Computed values

| compound | symmetry | system | experiment | functional | theoretical E_g [eV] |
|---|---|---|---|---|---|
| L12 Fe3Ni | - | cell parameters taken from Fe3Ga | - | WC | 0.00 |
| cubic Al3 Ga1 N4 | P-43m | at 8 GPa | Al0.75Ga0.25N (alloy, wurtzite, P63mc): band gap = 5.25 eV (film, 300 K, deep-UV photoluminescence) | MS2 | 3.76 |
| rhombohedral bismuth telluride (Bi2Te3) | R-3m | biaxially strained by +1.5% in the (0001) plane, cell otherwise fixed | unstrained Bi2Te3 (rhombohedral tetradymite, R-3m): band gap = 0.13 eV (earlier experiments) | optB86b-vdW | 0.19 |
| tetragonal Au1 B1 S2 | I-42d | - | - | HSE06@PBE | 2.37 |
| indium nitride (InN) | - | (0001) biaxial strain, ε = -1.5% | unstrained InN (P63mc): band gap = 0.7 eV (photoluminescence) | PBE0 | 1.42 |
| hexagonal BaTiS3 | P63/mmc | on the lattice of BaZrS3 | unstrained BaTiS3 (P63/mmc): band gap = 0.35 eV (lowest absorption edge in polarised infrared transmission) | DFT-PBEsol | 0.00 |
| monoclinic Rh1 Ru1 | C2 | at 8 GPa | - | DFT-r2SCAN | 0.00 |
| rock salt lithium chloride | - | - | band gap = 9.4 eV (NaCl structure) | PBE0 | 8.55 |
| monoclinic O3 Pd1 Pt3 Te1 | Pm | - | - | DFT-PBEsol | 0.00 |
| delafossite LaCuO2 | R-3m | - | - | DFT-HSE06 | 3.91 |
| monoclinic Al1 In2 N4 Sc1 | Cm | under uniaxial strain of -2% in the [100] direction | - | r2SCAN+rVV10 | 1.73 |
| Zn2SSe | P3m1 | -3% biaxial strain in the (0001) plane | - | HSE06@PBE | 2.50 |
| orthorhombic Mo1 N2 Nb1 | Pmm2 | (001) biaxial strain, ε = -1.2% | - | optB88-vdW | 0.00 |
| orthorhombic O8 Ti3 Zr1 | C222 | under uniaxial strain of -1.6% in the [001] direction | - | GFN1-xTB (tight binding) | 1.74 |
| gallium nitride (GaN) | - | cell parameters taken from AlN | unstrained GaN (wurtzite, P63mc): band gap = 3.5 eV | GW (G0W0@LDA) | 3.93 |
| orthorhombic Ge1 O3 Zr1 | Amm2 | at 1.5 GPa | - | HSE03 | 3.19 |
| NiFe | Pm-3m | at 7.5 GPa | - | DFT (LDA) | 0.00 |
| trigonal As1 In3 P2 | P3m1 | - | - | GW (G0W0@PBE) | 0.68 |
| trigonal Ge1 S1 Se3 Sn1 | P3m1 | - | - | DFT-HSE06 | 0.65 |
| Cd2Mg2S3Te | P3m1 | - | - | HSEsol | 1.05 |
| Hf3ZrO8 | P1 | +1.5% biaxial strain in the (001) plane | - | GW (G0W0@PBE) | 5.60 |
| Mo2S3Se | P3m1 | +1.2% uniaxial strain along [11-20] | Mo2S3Se (alloy, P63/mmc): optical gap = 1.79 eV (1 layer, photoluminescence) | PBE0@PBE | 1.81 |
| trigonal As2 Ge2 Te5 | P-3m1 | (0001) biaxial strain, ε = +1.5% | - | rev-vdW-DF2 | 0.23 |
| Co1 Nb1 Te2 | - | free-standing 2D crystal, biaxially strained in plane by +2% | - | DFT-r2SCAN | 0.00 |